Simulation summary

| crystal | space group | case | method | result | experiment |
|---|---|---|---|---|---|
| LiZn2GaO4 | I-4, No. 82 | (102)-oriented surface | band alignment in G0W0 (on r2SCAN's bands) | G₀W₀ ionisation potential (IP) 7.94 eV; depth of the G0W0 conduction band minimum below the vacuum level at the most stable surface 3.71 eV | - |
| InOCl | Pmmn, No. 59 | (001)-oriented surface | band alignment in G0W0 (on r2SCAN's bands) | G₀W₀ ionisation potential (IP) 9.22 eV; depth of the G0W0 conduction band minimum below the vacuum level at the most stable surface 4.66 eV | - |
| PbCdCl6 | P312 | (0001) surface | band alignment in G0W0 (on r2SCAN's bands) | G₀W₀ ionisation potential (IP) 9.67 eV; depth of the G0W0 conduction band minimum below the vacuum level at the most stable surface 6.11 eV | - |
| VO(PO4) | P4/n | (001) surface | band alignment in G0W0 (on r2SCAN's bands) | G₀W₀ ionisation potential (IP) 9.96 eV; depth of the G0W0 conduction band minimum below the vacuum level at the most stable surface 5.96 eV | - |
| InF3 | R-3c, No. 167 | (10-10)-oriented surface | band alignment in G0W0 (on r2SCAN's bands) | G₀W₀ ionisation potential (IP) 13.21 eV; depth of the G0W0 conduction band minimum below the vacuum level at the most stable surface 4.71 eV | - |
| WZ AlAs | - | (10-10)-oriented surface | band alignment in G0W0 (on r2SCAN's bands) | G₀W₀ ionisation potential (IP) 6.32 eV; depth of the G0W0 conduction band minimum below the vacuum level at the most stable surface 3.55 eV | AlAs (F-43m): ionisation energy 6 eV, electron affinity 3.5 eV (approximate value) |
| Be3ZnPo2Te2 | C2 | (110) surface | band alignment in G0W0 (on r2SCAN's bands) | G₀W₀ ionisation potential (IP) 5.95 eV; depth of the G0W0 conduction band minimum below the vacuum level at the most stable surface 3.08 eV | - |
| NbO2Br | P2_1/m, No. 11 | (001)-oriented surface | band alignment in G0W0 (on r2SCAN's bands) | G₀W₀ ionisation potential (IP) 8.58 eV; depth of the G0W0 conduction band minimum below the vacuum level at the most stable surface 5.18 eV | - |
| AgGaGeS4 | I-4 | (100) surface | band alignment in G0W0 (on r2SCAN's bands) | G₀W₀ ionisation potential (IP) 7.82 eV; depth of the G0W0 conduction band minimum below the vacuum level at the most stable surface 4.50 eV | - |
| Ag2ZrBr6 | R-3, No. 148 | (0001)-oriented surface | band alignment in G0W0 (on r2SCAN's bands) | G₀W₀ ionisation potential (IP) 7.83 eV; depth of the G0W0 conduction band minimum below the vacuum level at the most stable surface 4.28 eV | - |
| Hg2AlTaO6 | R-3, No. 148 | (10-14)-oriented surface | band alignment in G0W0 (on r2SCAN's bands) | G₀W₀ ionisation potential (IP) 6.75 eV; depth of the G0W0 conduction band minimum below the vacuum level at the most stable surface 4.06 eV | - |
| Pb3Mg4TiO12 | R3, No. 146 | (11-20)-oriented surface | band alignment in G0W0 (on r2SCAN's bands) | G₀W₀ ionisation potential (IP) 8.58 eV; depth of the G0W0 conduction band minimum below the vacuum level at the most stable surface 5.34 eV | - |
| MoO3 | Ima2, No. 46 | (010)-oriented surface | band alignment in G0W0 (on r2SCAN's bands) | G₀W₀ ionisation potential (IP) 9.15 eV; depth of the G0W0 conduction band minimum below the vacuum level at the most stable surface 5.68 eV | MoO3 (Pnma): ionisation energy 9.5 eV, electron affinity 6.4 eV |
| CdBr2 | P-3m1, No. 164 | (0001)-oriented surface | band alignment in G0W0 (on r2SCAN's bands) | G₀W₀ ionisation potential (IP) 8.88 eV; depth of the G0W0 conduction band minimum below the vacuum level at the most stable surface 4.01 eV | - |
| zinc-blende GaAs | F-43m | (110) surface | band alignment in G0W0 (on r2SCAN's bands) | G₀W₀ ionisation potential (IP) 5.74 eV; depth of the G0W0 conduction band minimum below the vacuum level at the most stable surface 4.17 eV | ionisation energy 5.49 eV ((110) face, photothreshold), electron affinity 4.07 eV (single crystal, (110) face, photoelectric threshold minus gap) |
| WO3 | Pnma, No. 62 | (010)-oriented surface | band alignment in G0W0 (on r2SCAN's bands) | G₀W₀ ionisation potential (IP) 9.85 eV; depth of the G0W0 conduction band minimum below the vacuum level at the most stable surface 7.06 eV | WO3 (P21/c): electron affinity 6.4 eV |
| Li2OsO5 | I4mm, No. 107 | (110)-oriented surface | band alignment in G0W0 (on r2SCAN's bands) | G₀W₀ ionisation potential (IP) 8.17 eV; depth of the G0W0 quasiparticle conduction band edge below the vacuum level 4.97 eV | - |
| LiTiON | P-3m1 | (0001) surface | band alignment in G0W0 (on r2SCAN's bands) | G₀W₀ ionisation potential (IP) 5.58 eV; depth of the G0W0 conduction band minimum below the vacuum level at the most stable surface 3.22 eV | - |
| Hg(NO3)2 | Ccce, No. 68 | (010)-oriented surface | band alignment in G0W0 (on r2SCAN's bands) | G₀W₀ ionisation potential (IP) 9.88 eV; depth of the G0W0 conduction band minimum below the vacuum level at the most stable surface 6.04 eV | - |
| NbReO6 | P2_1, No. 4 | (001)-oriented surface | band alignment in G0W0 (on r2SCAN's bands) | G₀W₀ ionisation potential (IP) 8.58 eV; depth of the G0W0 conduction band minimum below the vacuum level at the most stable surface 5.87 eV | - |
| β-GaS | P6_3/mmc, No. 194 | (0001)-oriented surface | band alignment in G0W0 (on r2SCAN's bands) | G₀W₀ ionisation potential (IP) 6.70 eV | GaS (P63/mmc): ionisation energy 6.5 eV (ultraviolet photoemission in ultrahigh vacuum) |
| Sc4O4SeS | P-6m2 | (10-10) surface | band alignment in G0W0 (on r2SCAN's bands) | G₀W₀ ionisation potential (IP) 6.10 eV; depth of the G0W0 conduction band minimum below the vacuum level at the most stable surface 3.13 eV | - |
| defect chalcopyrite CdGa2Se4 | I-4 | (110) surface, atoms: as cut | band alignment in G0W0 (on r2SCAN's bands) | G₀W₀ ionisation potential (IP) 7.16 eV; depth of the G0W0 quasiparticle conduction band edge below the vacuum level 4.60 eV | - |
| brannerite-type CdV2O6 | C2/m | (10-1) surface | band alignment in G0W0 (on r2SCAN's bands) | G₀W₀ ionisation potential (IP) 8.21 eV; depth of the G0W0 conduction band minimum below the vacuum level at the most stable surface 4.46 eV | - |